* CdSe in P3121: rMS-RPBEl atomic volume 26 Å³ per atom [lab value: CdSe (P63mc): volume 28.05 Å³/atom (diffraction)]
* AlB2N3 in Imm2, at 6 GPa: BEEF-vdW atomic volume 7 Å³ per atom
* Pt3SeS3Te2 in No. 156, -1.2% biaxial strain in the (0001) plane: r2SCAN+D3(BJ) atomic volume 21 Å³ per atom
* ZnMoO4 in No. 13: PBEsol atomic volume 11 Å³ per atom [lab value: ZnMoO4 (P-1): volume 14.27 Å³/atom (diffraction)]